| Crystal | Space group | System | Theory | Remark | top zone-centre optical mode [cm-1] | experiment |
|---|---|---|---|---|---|---|
| ScInGa<sub>2</sub>O<sub>6</sub> | R3, No. 146 | - | DFT (PBEsol) | without LO-TO splitting | 649 | - |
| sinoite (Si<sub>2</sub>N<sub>2</sub>O) | - | under uniaxial strain of -1% in the [001] direction | DFT (PBEsol) | without LO-TO splitting | 1059 | - |
| Ru | - | - | r2SCAN meta-GGA | without LO-TO splitting | 260 | - |
| chalcopyrite MgSiN2 | I-42d | +1% uniaxial strain along [110] | PET-OMAD-S+D3(BJ) (machine-learned potential) | without LO-TO splitting | 872 | unstrained MgSiN2 (wurtzite-derived orthorhombic, Pna21): highest zone-centre phonon = 1026 cm⁻¹ (powder, Raman) |
| SrBi<sub>2</sub> | Cmcm, No. 63 | - | PET-OMat-S (machine-learned potential) | without LO-TO splitting | 124 | - |
| Ba<sub>2</sub>AgSb | Fm-3m, No. 225 | strained +3.38% in shear between [110] and [001] | AM05 | without LO-TO splitting | 100 | - |
| YAl7N8 | P4/mmm | - | PET-OMat-S (machine-learned potential) | without LO-TO splitting | 862 | - |
| MnFe<sub>2</sub>Co | Pmmm, No. 47 | - | MEAM (force field) | without LO-TO splitting | 257 | - |